{"formula": "lanthanum nickel germanide (LaNi₂Ge₂)", "sg": "I4/mmm, #139", "xc": "DFT-PBE", "average DOS within approximately ±0.2 eV of the Fermi level [states/eV per atom]": 0.780}
{"formula": "ScZnGaO4", "sg": "R3m", "xc": "r2SCAN+rVV10", "remark": "doubtful: it includes the strain energy of another functional's geometry", "formation enthalpy [eV atom⁻¹]": -2.66}
{"formula": "VGe₂ (vanadium digermanide)", "sg": "P6₄22, #181", "case": "at the lattice parameters of VSi₂", "xc": "DFT-PBEsol", "average DOS within approximately ±0.2 eV of the Fermi level [states/eV per atom]": 0.585}
{"formula": "hafnium tin oxide (Hf₂SnO₆)", "sg": "P3̄m1, #164", "case": "at the lattice parameters of Hf₂TiO₆", "xc": "DFT-PBE", "remark": "doubtful", "electron band mass [m0]": 0.69}
{"formula": "MoGeSi", "sg": "P4/mmm, #123", "case": "-0.75% (001) biaxial strain", "xc": "MACE-MPA-0 (machine-learned potential)", "E(ε) − E(0) [meV per atom]": 2.379, "average of the two in-plane principal stresses (tension taken as positive) [GPa]": -3.565}
{"formula": "GeSi2C2Sn", "sg": "Cm", "case": "+1.5% biaxial strain in the (100) plane", "xc": "DFT-PBE", "volume [Å³ per atom]": 15.9}
{"formula": "antifluorite dilithium telluride", "case": "at 0.5 GPa", "experiment": "Li2Te (Fm-3m) at ambient pressure: volume 22.93 Å³/atom (diffraction)", "xc": "r2SCAN+D3(BJ)", "volume [Å³ per atom]": 22.1}
{"formula": "moissanite-6H (carborundum)", "case": "initially P63mc", "xc": "DFT-PBEsol", "energy difference ΔE with respect to the R3m phase [meV per atom]": -0.81}
{"formula": "La3Ni3Bi4", "sg": "I-43d", "xc": "DFT-PBE", "lattice constant a [Å]": 9.975}
{"formula": "Ti₂Sn₃S₅Se₅", "sg": "P3m1, #156", "case": "+1.5% (0001) biaxial strain", "xc": "PBE+D3(BJ)", "E(ε) − E(0) [meV per atom]": 4.075, "average of the two in-plane principal stresses (tension taken as positive) [GPa]": 1.974}
{"formula": "NbP (niobium monophosphide)", "sg": "P6̄m2, #187", "xc": "DFT (LDA)", "average DOS within approximately ±0.2 eV of the Fermi level [states/eV per atom]": 0.268, "mean Fermi velocity ⟨vF⟩ [10⁵ m/s]": 3.170}
{"formula": "Sb4PI", "sg": "P4mm", "xc": "MACE-MPA-0 (machine-learned potential)", "remark": "doubtful: it includes the strain energy of another functional's geometry", "formation enthalpy [eV atom⁻¹]": 0.14}
{"formula": "mercury zinc sulfide (Hg₃Zn₅S₈)", "sg": "Pm, #6", "case": "+3% [010] uniaxial strain", "xc": "PET-OMAD-S (machine-learned potential)", "volume [Å³ per atom]": 21.5}
{"formula": "InBN₂", "sg": "R3m, #160", "case": "at 5 GPa", "xc": "optB88-vdW", "volume [Å³ per atom]": 10.4}
{"formula": "PdSeS", "sg": "P2₁/c, #14", "xc": "DFT-r2SCAN", "remark": "doubtful: it includes the strain energy of another functional's geometry", "formation enthalpy [eV atom⁻¹]": -0.31}
{"formula": "ZrN (zirconium(III) nitride)", "sg": "F4̄3m, #216", "experiment": "ZrN (Fm-3m): formation enthalpy -365.5 kJ/mol (298 K)", "xc": "DFT-PBEsol", "formation enthalpy [eV atom⁻¹]": -1.56}